Computed values

Within HSE06 hybrid DFT, monoclinic Cu2CdSnSSe3 (space group No. 8) is found to have a direction-averaged hole mass m_h (harmonic mean) of 0.250 mₑ. tetragonal CaSc2AlO (space group No. 123) was studied in SCAN+rVV10, where its E_f equals -1.49 eV/atom. Within HSE06 hybrid DFT, Cu2MnSiSe4 (space group I-42m) is found to have a lowest zone-center optical phonon frequency (negative if imaginary) of 57.27 1/cm. cubic Mo6AlSi (space group No. 200) was studied in HSE03, where its DOS near E_F (about ±0.2 eV) equals 0.399 states/eV per atom. Experiment gives AlPt (P213) a band gap of 0 eV (a metal, no gap). AlPt (space group Pmma) was studied in HSE06 hybrid DFT, where its calculated bandgap equals 0.00 eV. orthorhombic LaCoSi2 (space group No. 63) was studied in HSE12s (remark: doubtful), where its V/N equals 19.0 Å³ per atom. Within GGA-PBEsol, trigonal CrHfWN3 (space group No. 156) is found to have a V/N of 9.9 Å³ per atom. When Al2O3 (C2/m) is measured, the band gap is 7.4 eV (θ). Within M05-2X, theta-Al2O3 is found to have a calculated bandgap of 10.24 eV. Experiment gives unstrained RuGe (B20 cubic, P213) a band gap of 0.15 eV (ceramic, electrical resistivity). Within LAK, B20 RuGe (space group P213) (-3% uniaxial strain along [001], other dimensions held) is found to have a calculated minimum direct energy gap of 0.353 eV. When Cl (Cmce) at ambient pressure is measured, the volume is 27.53 Å³/atom (22 K, diffraction). Within PET-OMAD-S+D3(BJ) (machine-learned potential), orthorhombic Cl (space group No. 64) (at 2 GPa) is found to have a V/N of 21.2 Å³ per atom. CsTlIn2I4 (space group P2/m) (-0.5% uniaxial strain along [010]) was studied in r2SCAN meta-GGA (remark: without LO-TO splitting), where its highest-frequency Γ mode without LO–TO splitting equals 77 1/cm. Within r2SCAN meta-GGA, tetragonal Cs5AuO2Te (space group No. 123) is found to have a theoretical density of 4.826 g/cm^3, an average nearest-neighbour interatomic distance of 2.769 Å, a lattice parameter a of 5.988 Å and a c-axis lattice parameter of 9.798 Å. Within r2SCAN+D3(BJ), LiRhF4 (space group Cmmm) is found to have a V/N of 11.0 Å³ per atom. Within DFT-LDA, orthorhombic Al3P2As (space group No. 31) (remark: doubtful) is found to have an effective mass of electrons of 0.32 mₑ. monoclinic PbMgZn2Se2Te2 (space group No. 8) was studied in HSE06 hybrid DFT, where its E_f equals -0.72 eV/atom. Within WC, L12 Pt3Cd (biaxial ε_∥ = -1.6%, (001) plane) is found to have a DOS near E_F (about ±0.2 eV) of 0.911 states/eV per atom and a ⟨v_F⟩ of 4.339 10⁵ m/s. monoclinic Ca2MgB2O6 (space group No. 12) was studied in DD-r2SCANH, where its calculated bandgap equals 8.23 eV. Within r2SCAN meta-GGA, Zn5S3Te2 (space group C2) (+1.5% uniaxial strain along [010]) is found to have a strain energy of 0.861 meV per atom and a σ_uniaxial (tensile > 0) of 0.818 GPa. Within SOGGA11, orthorhombic Rh2PtCu3 (space group No. 38) ([100]–[010] shear strain: +4.5%) is found to have a DOS near E_F (about ±0.2 eV) of 1.265 states/eV per atom, a strain energy of 8.029 meV per atom and a shear stress τ of 4.223 GPa. Y4Ge2Br3Cl (space group Cm) was studied in HSE06+D3(BJ) (remark: doubtful: it includes the strain energy of another functional's geometry), where its E_f equals -1.83 eV/atom. cubic ReO3 (space group No. 221) (at 12 GPa) was studied in GGA-PBEsol (remark: without LO-TO splitting), where its highest-frequency Γ mode without LO–TO splitting equals 800 1/cm. Within MACE-MPA-0 (machine-learned potential), SrMgAuAg (space group R3m) is found to have a lowest zone-center optical phonon frequency (negative if imaginary) of 69.38 1/cm. Within GGA-PBEsol, hexagonal Zr2In (space group No. 194) is found to have an E_f of -0.31 eV/atom. monoclinic Sr4ZnCuO6 (space group No. 12) was studied in GGA-PBEsol (remark: doubtful), where its direction-averaged hole mass m_h (harmonic mean) equals 1.995 mₑ.